- B6O11Si in C2, compare: mixture: RPBE V_RPBE 25.03 A^3/atom, RPBE formation energy -2.356 eV per atom
- Y2RuZn3 in R-3m, compare: mixture: RPBE V_RPBE 19.11 A^3/atom, RPBE formation energy -0.367 eV per atom
- Ni-Bi compound NiBi3 in Pnma, compare: mixture: RPBE V_RPBE 29.33 A^3/atom, RPBE formation energy -0.016 eV per atom [lab value: formation enthalpy = -8.001 kJ/mol (298.15 K, solution calorimetry in liquid Bi)]
- sodium iron palladium oxide NaFePd2O6 in C2/m, compare: mixture: RPBE V_RPBE 13.84 A^3/atom, RPBE formation energy -0.694 eV per atom, largest magnetic moment on any atom in GGA-RPBE 1.26 μ_B
- mercury titanium iodide Hg2TiI6 in P-1, compare: mixture: RPBE V_RPBE 64.35 A^3/atom, RPBE formation energy -0.470 eV per atom
- hafnium zirconium nitride Hf2Zr3N6 in C2/m, compare: mixture: RPBE V_RPBE 13.01 A^3/atom, RPBE formation energy -1.439 eV per atom
- CaCl2O8 in Fddd, compare: mixture: RPBE V_RPBE 17.49 A^3/atom, RPBE formation energy -0.345 eV per atom [lab value: CaCl2O8 (Pbca): formation enthalpy = -175.56 kcal/mol (solution calorimetry); CaCl2O8 (Pbca): volume = 13.46 Å³/atom (295 K, diffraction)]
- lanthanum magnesium antimonide La2MgSb4 in P-4m2, compare: elements: RPBE V_RPBE 31.97 A^3/atom, RPBE formation energy -0.821 eV per atom
- yttrium silver tin selenide Y3Ag3Sn2Se8 in R-3m, compare: mixture: RPBE V_RPBE 26.44 A^3/atom, RPBE formation energy -0.942 eV per atom
- YB12 in Fm-3m, compare: mixture: RPBE V_RPBE 8.24 A^3/atom, RPBE formation energy -0.244 eV per atom [lab value: volume = 8.11 Å³/atom (diffraction)]
- titanium oxide Ti3O5 in C2/m, compare: mixture: RPBE V_RPBE 11.14 A^3/atom, RPBE formation energy -2.757 eV per atom [lab value: Ti3O5 (A (low-temperature solid), C2/m): formation enthalpy = -2459.2 kJ/mol (298 K); Ti3O5 (Cmcm): volume = 10.77 Å³/atom (diffraction)]
- B2 BeNi, compare: elements: RPBE V_RPBE 9.13 A^3/atom, RPBE formation energy -0.450 eV per atom